HfZr$_{3}$Ni$_{4}$Sn$_{4}$ (space group P$\bar{4}$3m) was studied in PET-OMAD-S (machine-learned potential), where its volume equals 18.6 Å3/atom.
Within r²SCAN, ordered Mg$_{0.5}$Hg$_{0.5}$S (space group P$\bar{4}$m2) ((001) biaxial strain, ε = -2%) is found to have a volume of 24.0 Å3/atom.
Within PBE, blue gold (AuIn$_{2}$) (under uniaxial strain of +1% in the [110] direction) is found to have a volume of 25.0 Å3/atom. Experimentally, unstrained AuIn2 (Fm-3m) has a volume of 22.91 Å³/atom (diffraction).
zinc-blende AlP was studied in GFN1-xTB (tight binding), where its volume equals 21.5 Å3/atom.
Ba (space group Im-3m) was studied in PET-OMAD-S (machine-learned potential), where its volume equals 58.1 Å3/atom. In the lab, it shows a volume of 62.50 Å³/atom (5 K, diffraction).
Within PBE, B$_{4}$C$_{3}$ (space group R$\bar{3}$m) is found to have a volume of 6.4 Å3/atom.
Within PBE, β-LiAl (space group Fd-3m) is found to have a volume of 16.1 Å3/atom.
CdCSe$_{3}$ (space group R$\bar{3}$c) was studied in SevenNet-0+D3(BJ) (machine-learned potential), where its volume equals 23.1 Å3/atom.
Within PBEsol, half-Heusler NbCoSb is found to have a volume of 17.1 Å3/atom.
Within PBEsol, C15 LaPt$_{2}$ is found to have a volume of 19.3 Å3/atom. When it is measured, the volume is 19.58 Å³/atom (diffraction).
B3 AlAs (0.5 GPa) was studied in GFN1-xTB (tight binding), where its volume equals 21.5 Å3/atom. As measured, AlAs (F-43m) at ambient pressure has a volume of 22.67 Å³/atom (diffraction).
SiSn (space group P-6m2) was studied in GFN1-xTB (tight binding), where its volume equals 27.2 Å3/atom.
Within PBE, antifluorite Na$_{2}$S (space group Fm$\bar{3}$m) is found to have a volume of 23.6 Å3/atom. As measured, Na2S (Fm-3m) has a volume of 23.39 Å³/atom (diffraction).
RbYS$_{2}$ (space group R$\bar{3}$m) was studied in PBEsol, where its volume equals 26.4 Å3/atom. Experiment gives RbYS2 (R-3m) a volume of 26.95 Å³/atom (302 K, diffraction).
InAlN2 (space group R3m) was studied in PET-OMat-S+D3(BJ) (machine-learned potential), where its volume equals 13.0 Å3/atom.
Within SevenNet-l3i5 (machine-learned potential), TiNb$_{2}$CN$_{2}$ (space group P$\bar{6}$m2) is found to have a volume of 11.2 Å3/atom.
ordered Cs$_{0.5}$Rb$_{0.5}$Cl (space group P4/mmm) was studied in PET-OMAD-S (machine-learned potential), where its volume equals 38.2 Å3/atom.
Within PET-OMAD-S (machine-learned potential), Zr$_{2}$TiC$_{3}$ (space group I4/mmm) is found to have a volume of 11.9 Å3/atom.
Within PBEsol, KCuP (space group P6$_{3}$/mmc) is found to have a volume of 22.1 Å3/atom.
Within PBE+D3, rock-salt CsCl is found to have a volume of 45.1 Å3/atom. Measurements on CsCl (Fm-3m) find a volume of 43.24 Å³/atom (diffraction).
Within WC, delta1-MoN is found to have a volume of 10.0 Å3/atom. Experimentally, MoN (P63mc) has a volume of 10.01 Å³/atom (diffraction).
Within r2SCAN+D3(BJ), zinc-blende GaAs (space group F$\bar{4}$3m) is found to have a volume of 22.6 Å3/atom. As measured, it has a volume of 22.59 Å³/atom (diffraction).
2H-AgCoO$_{2}$ was studied in PBEsol, where its volume equals 10.7 Å3/atom.
half-Heusler LiMgAs (20 GPa) was studied in PET-OMat-S (machine-learned potential), where its volume equals 15.4 Å3/atom.
V$_{2}$C (space group P$\bar{3}$m1) was studied in PBEsol, where its volume equals 10.6 Å3/atom. Experiment gives V2C (Pbcn) a volume of 10.99 Å³/atom (diffraction).
Within PW91, SbGaP$_{2}$ (space group R3m) is found to have a volume of 27.3 Å3/atom.
Cs$_{2}$GeCl$_{6}$ (space group Fm$\bar{3}$m) was studied in PBEsol, where its volume equals 29.5 Å3/atom. When it is measured, the volume is 29.56 Å³/atom (diffraction).
Within r²SCAN, oldhamite (CaS) ((111) biaxial strain, ε = +0.8%) is found to have a volume of 23.4 Å3/atom. When unstrained CaS (Fm-3m) is measured, the volume is 23.03 Å³/atom (diffraction).
Within SevenNet-0 (machine-learned potential), rhombohedral NaN$_{3}$ (under uniaxial strain of +3% in the [11$\bar{2}$0] direction) is found to have a volume of 15.4 Å3/atom.
D022 VAl$_{3}$ was studied in LDA, where its volume equals 13.9 Å3/atom.
face-centered cubic Ag ((001) biaxial strain, ε = -1%) was studied in EAM (force field), where its volume equals 17.0 Å3/atom. Experimentally, unstrained Ag (Fm-3m) has a volume of 17.05 Å³/atom (293 K, diffraction).
Ti$_{2}$RuMo (space group P4/mmm) was studied in LDA, where its volume equals 14.3 Å3/atom.